First-principles data

According to DFT (r2SCAN), Cs2TaCl6 (P-3m1) has a volume per atom of 30.2 Å3/atom. Experiment gives Cs2TaCl6 (Fm-3m) a volume of 30.10 Å³/atom (200 K, diffraction).